First-principles data

DFT-HSE06 run on CdSiO3 (R-3), at 2 GPa finished: calculated energy gap = 4.0 eV; vs expt.: CdSiO3 (P21/c) at ambient pressure: band gap = 5.1 eV (powder, 10 K, synchrotron UV-VUV luminescence excitation edge)
HSE06@PBE run on wurtzite zinc(II) selenide finished: calculated energy gap = 2.4 eV; vs expt.: band gap = 2.8 eV (wurtzite)
HSE06@PBE run on SiSn (No. 187) finished: calculated energy gap = 0.7 eV
PBE+D3 run on Mg3Cd4SeTe6 (No. 8) finished: calculated energy gap = 1.3 eV